Calculated properties

Within Stillinger-Weber (force field), monoclinic CdHgTe4Zn2 [Pm] (+1.2% (001) biaxial strain) is found to have an atomic volume of 31.4 Å³/atom.
KSmSe2 [R-3m] (-2% uniaxial strain along [11-20]) was studied in GGA-PBEsol, where its atomic volume equals 29.4 Å³/atom.
Within r2SCAN+D3(BJ), orthorhombic C4H12Si [Pnma] (at p = 2 GPa) is found to have an atomic volume of 7.8 Å³/atom.
CS2 [P42/mnm] (at 3 GPa) was studied in rVV10, where its atomic volume equals 21.0 Å³/atom.
Within r²SCAN, CdP2Si chalcopyrite (-1.5% (001) biaxial strain) is found to have an atomic volume of 21.0 Å³/atom.
Within GGA-PBEsol, tetragonal Al11Ti5 [P4mm] is found to have an atomic volume of 15.5 Å³/atom.
B19 PtV [Pmma] (at p = 5 GPa) was studied in PET-OMAD-S (machine-learned potential), where its atomic volume equals 13.5 Å³/atom. As measured, PtV (P4/mmm) at ambient pressure has a volume of 14.08 Å³/atom (diffraction).
tetragonal Ni2TaZn3 [P4/mmm] was studied in r²SCAN, where its atomic volume equals 12.9 Å³/atom.
trigonal Co2Ga2Se5 [P-3m1] was studied in DFT-LDA (remark: doubtful), where its atomic volume equals 19.1 Å³/atom.
rhombohedral Al3HfPd4 [R-3m] (-3% (0001) biaxial strain) was studied in GGA-PBEsol, where its atomic volume equals 14.9 Å³/atom.
Within r2SCAN+D3(BJ), triclinic C6H6N2O2Te [P-1] (at p = 0.5 GPa) is found to have an atomic volume of 11.0 Å³/atom.
Within PET-OMat-S (machine-learned potential), trigonal LiSe2Ti [P-3m1] (at p = 4 GPa) is found to have an atomic volume of 17.4 Å³/atom.
Within r²SCAN, orthorhombic As2BIn2P [Imm2] is found to have an atomic volume of 22.1 Å³/atom.
Within MACE-MPA-0 (machine-learned potential), orthorhombic F7GaRbSc [Amm2] (+1.2% uniaxial strain parallel to [001]) is found to have an atomic volume of 14.2 Å³/atom.
Within r²SCAN, open-framework Si (Si24) (-0.8% uniaxial strain parallel to [001]) is found to have an atomic volume of 21.5 Å³/atom. As measured, unstrained Si (Fd-3m) has a volume of 20.02 Å³/atom (diffraction).
tetragonal GeMn2V [P4/mmm] (+1.2% (100) biaxial strain) was studied in OFR2 (remark: doubtful), where its atomic volume equals 11.8 Å³/atom.
monoclinic Ir8Ni3 [C2/m] was studied in r²SCAN, where its atomic volume equals 13.4 Å³/atom.
Within r²SCAN, hexagonal Br3Np [P63/m] is found to have an atomic volume of 30.4 Å³/atom. Experimentally, it has a volume of 29.73 Å³/atom (diffraction).
Within vdW-DF-cx, CdO [Pm-3m] is found to have an atomic volume of 12.1 Å³/atom. In experiments on CdO (Fm-3m), the volume is 12.94 Å³/atom (diffraction).
cubic CPbY3 [Pm-3m] was studied in PET-MAD-S 1.6 (machine-learned potential), where its atomic volume equals 23.7 Å³/atom.
Within GGA-PBEsol, monoclinic Ag2MgSSnTe3 [Cc] is found to have an atomic volume of 29.9 Å³/atom.
Nb3CrAl2B2 [P3m1] was studied in PET-OMat-S (machine-learned potential), where its atomic volume equals 14.5 Å³/atom.
orthorhombic ordered Ga0.5Al0.5As [Pmc21] was studied in r²SCAN, where its atomic volume equals 22.8 Å³/atom.
BaAl2ZrO6 [R32] was studied in LAK, where its atomic volume equals 11.1 Å³/atom.
monoclinic ordered Y2Se0.5Te2.5 [C2/m] was studied in GGA-PBEsol, where its atomic volume equals 32.1 Å³/atom.
Within HSE03, rhombohedral Ag3CuSe2 [R32] (-1% (11-20) biaxial strain) is found to have an atomic volume of 21.4 Å³/atom.
Within OFR2, hexagonal BiIn2Ni3 [P6/mmm] (+1.5% (0001) biaxial strain) is found to have an atomic volume of 17.7 Å³/atom.
tetragonal CoNi5Pt2 [I4/mmm] was studied in GGA-PBEsol, where its atomic volume equals 11.7 Å³/atom.
triclinic C10H16N2O2 [P-1] (at p = 1 GPa) was studied in rVV10, where its atomic volume equals 7.6 Å³/atom. Measurements on C10H16N2O2 (P-1) at ambient pressure find a volume of 8.25 Å³/atom (150 K, diffraction).
rhombohedral HI2Sc [R3m] was studied in rVV10, where its atomic volume equals 24.2 Å³/atom.
Within r2SCAN+rVV10, Sr2ZrTiO6 [Fm-3m] is found to have an atomic volume of 13.0 Å³/atom.
Ruddlesden-Popper Sr2TiO4 [I4/mmm] was studied in TM, where its atomic volume equals 13.7 Å³/atom. Measurements on it find a volume of 13.58 Å³/atom (diffraction).